FeWN<sub>2</sub> [P-6m2, No. 187] by DFT (PBEsol) → cell volume per atom 9.3 Å^3/atom
hexagonal close-packed technetium, uniaxial [1-100] strain of -1.2% by r2SCAN meta-GGA → cell volume per atom 14.2 Å^3/atom [measured: unstrained Tc (P63/mmc): volume = 14.30 Å³/atom (diffraction)]
hexagonal germanium(IV) oxide, under an applied pressure of 1.5 GPa by PET-OMat-S (machine-learned potential) → cell volume per atom 13.8 Å^3/atom [measured: GeO2 (P3221) at ambient pressure: volume = 13.53 Å³/atom (diffraction)]
InGaPSb [R3m, No. 160] by optB88-vdW → cell volume per atom 28.5 Å^3/atom
Cd4SSe2Te [Pm] by Stillinger-Weber (force field) → cell volume per atom 28.4 Å^3/atom
Sn<sub>2</sub>TiTaO<sub>6</sub> [P4/mmm, No. 123] by DFT (PBE) → cell volume per atom 13.0 Å^3/atom
In4AlP5 [R3m], -2.4% biaxial strain in the (10-10) plane by PET-OMat-S (machine-learned potential) → cell volume per atom 24.5 Å^3/atom
ScInN<sub>2</sub> [R-3m, No. 166], -2.4% equibiaxial strain in (0001) by DFT-LDA → cell volume per atom 11.3 Å^3/atom
La2LuAl3Se9 [Cmmm], at 6 GPa by r2SCAN meta-GGA → cell volume per atom 22.1 Å^3/atom
GaAlPSb [R3m, No. 160] by PET-OMAD-S (machine-learned potential) → cell volume per atom 24.4 Å^3/atom
iron arsenide sulfide (FeAsS) [P2<sub>1</sub>/c, No. 14], -1.5% equibiaxial strain in (100) by DFT (PBE) (remark: doubtful) → cell volume per atom 14.1 Å^3/atom [measured: unstrained FeAsS (P21/c): volume = 14.62 Å³/atom (diffraction)]
LaRhSi3 [I4mm] by SevenNet-0 (machine-learned potential) → cell volume per atom 18.2 Å^3/atom